Calculated properties

* Cd6HgSeTe6 [R3m], neutral Te vacancy (site 4 of 6), 42-atom cell: DFT-HSE06 calculated largest gap near EF 1.223 eV, calculated energy of the lowest unoccupied state relative to the highest occupied state 1.223 eV
* orthorhombic LaGaO3 [Pnma], Hg substituting for Ga, 1 in 8: DFT-HSE06 calculated largest gap near EF 2.943 eV, calculated energy of the lowest unoccupied state relative to the highest occupied state 1.198 eV, net spin magnetic moment per cell 1 μB, maximum local spin moment 0.265 μB [experimental value: undoped LaGaO3 (Pnma): band gap = 4.4 eV]
* M'-type gadolinium tantalate, Si on the O site (Si(O)) (4-fold site), substituted fraction x = 1/16: HSEsol (remark: doubtful) calculated largest gap near EF 1.650 eV
* MgZn3O4 [Pmc21], N substituting for O (site 1 of 4), 12.5% N: DFT-PBEsol (remark: doubtful: the moment doesn't fit the electron count, so bands are partly filled on this k-mesh) calculated largest gap near EF 0.504 eV, calculated energy of the lowest unoccupied state relative to the highest occupied state 0.000 eV [experimental value: MgZn3O4 (alloy, P63mc): band gap = 3.83 eV (film, optical absorption)]
* In4Ga2AlP7 [R3m], Cd substituting for In (site 3 of 4), 1 in 12: DFT-HSE06 (remark: doubtful) calculated largest gap near EF 1.347 eV
* Ba2WO5 [Pnma], Sn substituting for W, 1 in 4: DFT-r2SCAN calculated largest gap near EF 2.518 eV, calculated energy of the lowest unoccupied state relative to the highest occupied state 0.000 eV [experimental value: undoped Ba2WO5 (Pnma): band gap = 3.9 eV (powder, UV-vis diffuse reflectance)]
* rhombohedral GeAs₂Te₄ [R3̄m], Fe on the Ge site (Fe(Ge)), dopant: Fe, 25%: DFT-HSE06 calculated largest gap near EF 0.620 eV, calculated energy of the lowest unoccupied state relative to the highest occupied state 0.620 eV, net spin magnetic moment per cell 4 μB, maximum local spin moment 3.529 μB
* monoclinic K₃AlO₃ [C2/m]: DD-r²SCANH calculated largest gap near EF 6.706 eV, calculated energy of the lowest unoccupied state relative to the highest occupied state 6.706 eV
* ScIn4GaN6 [P3], neutral In vacancy (site 1 of 2), 36-atom cell: DFT-HSE06 calculated largest gap near EF 1.214 eV, calculated energy of the lowest unoccupied state relative to the highest occupied state 1.214 eV, net spin magnetic moment per cell 3 μB, maximum local spin moment 0.752 μB
* triclinic K₃ReC₄N₄O₂ [P1̄], neutral N antisite on the C site (N(C)) (site 1 of 2), simulation box of 28 atoms: DD-r²SCANH (remark: doubtful) calculated largest gap near EF 4.033 eV
* antiperovskite rubidium auride oxide, Se on the O site (Se(O)), substituted fraction x = 1/7: DFT-HSE06 calculated largest gap near EF 1.316 eV, calculated energy of the lowest unoccupied state relative to the highest occupied state 1.316 eV
* La3AlO6 [Cmc21]: GW (G₀W₀@HSE06) calculated largest gap near EF 6.550 eV, calculated energy of the lowest unoccupied state relative to the highest occupied state 6.550 eV
* stannite-type copper zinc germanium sulfide: DFT (LDA) calculated largest gap near EF 0.424 eV, calculated energy of the lowest unoccupied state relative to the highest occupied state 0.424 eV [experimental value: band gap = 2.25 eV (stannite, 300 K, direct)]
* antiperovskite Sr₃SnO [Pm3̄m]: DFT-HSE06 calculated largest gap near EF 0.218 eV, calculated energy of the lowest unoccupied state relative to the highest occupied state 0.218 eV
* monoclinic SrTa₂V₂O₁₁ [Cm], Re on the Ta site (Re(Ta)) (site 2 of 2), substituted fraction x = 1/4: DFT-HSE06 calculated largest gap near EF 1.775 eV, calculated energy of the lowest unoccupied state relative to the highest occupied state 0.000 eV, net spin magnetic moment per cell 2 μB, maximum local spin moment 1.519 μB
* alpha-rhombohedral boron, substitutional S (S(B)) (7-fold site), substituted fraction x = 1/48: DFT-PBEsol calculated largest gap near EF 0.943 eV, calculated energy of the lowest unoccupied state relative to the highest occupied state 0.000 eV [experimental value: undoped B (phase not stated): band gap = 1.5 eV (approximate)]
* monoclinic Cs₂GeSe₄ [C2/m], Rb on the Cs site (Rb(Cs)) (site 2 of 2), substituted fraction x = 1/12: DFT-HSE06 calculated largest gap near EF 2.672 eV, calculated energy of the lowest unoccupied state relative to the highest occupied state 2.672 eV
* orthorhombic Ga₂Al₃As₃Sb₂ [Imm2], neutral Al antisite on the Ga site (Al(Ga)) (next to 4 As), simulation box of 30 atoms: HLE17 calculated largest gap near EF 1.035 eV, calculated energy of the lowest unoccupied state relative to the highest occupied state 1.035 eV
* monoclinic WMo₃S₆Te₂ [Pm], neutral S vacancy (V(S)) (site 6 of 6), simulation box of 24 atoms: DFT-HSE06 calculated largest gap near EF 0.344 eV, calculated energy of the lowest unoccupied state relative to the highest occupied state 0.344 eV
* monoclinic Hf₃S₂Se₃Te [Cm], neutral Te antisite on the Se site (Te(Se)) (site 1 of 3), simulation box of 27 atoms: M06-SX calculated largest gap near EF 0.900 eV, calculated energy of the lowest unoccupied state relative to the highest occupied state 0.900 eV
* tetragonal Li₂BaAs₂ [I4/mmm], neutral Li antisite on the As site (Li(As)), simulation box of 45 atoms: SCAN+rVV10 calculated largest gap near EF 0.291 eV, calculated energy of the lowest unoccupied state relative to the highest occupied state 0.291 eV
* trigonal Cs₂SrMnBr₆ [P3̄m1]: DFT-r2SCAN calculated largest gap near EF 3.107 eV, calculated energy of the lowest unoccupied state relative to the highest occupied state 3.107 eV
* InGa7P8 [I-4m2], Ge substituting for P (next to 4 Ga), 1 in 16: DD-PBE0 calculated largest gap near EF 1.252 eV, calculated energy of the lowest unoccupied state relative to the highest occupied state 0.000 eV, maximum local spin moment 0.175 μB
* orthorhombic CsOsNO₃ [Pnma]: CAM-B3LYP calculated largest gap near EF 7.633 eV, calculated energy of the lowest unoccupied state relative to the highest occupied state 7.633 eV
* orthorhombic MgZn₂O₃ [C222₁]: evGW0@PBEsol calculated largest gap near EF 3.166 eV, calculated energy of the lowest unoccupied state relative to the highest occupied state 3.166 eV [experimental value: MgZn2O3 (alloy, P63mc): band gap = 3.99 eV (film, optical transmission)]
* rhombohedral InGa₆P₇ [R3m], neutral Ga vacancy (V(Ga)) (site 6 of 6), simulation box of 42 atoms: HISS calculated largest gap near EF 1.071 eV, calculated energy of the lowest unoccupied state relative to the highest occupied state 0.000 eV, net spin magnetic moment per cell 3 μB, maximum local spin moment 0.425 μB
* monoclinic Cd₃O₂S [Cc], Au on the Cd site (Au(Cd)) (next to 3 O), substituted fraction x = 1/18: DFT-r2SCAN calculated largest gap near EF 0.390 eV, calculated energy of the lowest unoccupied state relative to the highest occupied state 0.390 eV
* scheelite-type BaWO4 [I41/a]: DFT-HSE06 calculated largest gap near EF 6.337 eV, calculated energy of the lowest unoccupied state relative to the highest occupied state 6.337 eV
* tetragonal KAuH₃ [I4/mmm]: GW (G₀W₀@r²SCAN) calculated largest gap near EF 1.857 eV, calculated energy of the lowest unoccupied state relative to the highest occupied state 1.857 eV
* triclinic Mg₃Cd₄Se₂Te₅ [P1]: DFT-HSE06 calculated largest gap near EF 2.025 eV, calculated energy of the lowest unoccupied state relative to the highest occupied state 2.025 eV
* GaAl5N5P [R3]: rMGGAC calculated largest gap near EF 3.240 eV, calculated energy of the lowest unoccupied state relative to the highest occupied state 3.240 eV
* tetragonal Sn₂TiO₄ [P4₂/mbc], Sc on the Sn site (Sc(Sn)), substituted fraction x = 1/8: DFT-HSE06 (remark: doubtful: the k-mesh, or the interpolation on it, may be too coarse) calculated largest gap near EF 0.701 eV [experimental value: Sn2TiO4 (P42/mbc): optical gap = 1.5 eV (roughly, the onset of the photovoltage, at an unstated temperature, by surface photovoltage spectroscopy, on a powder)]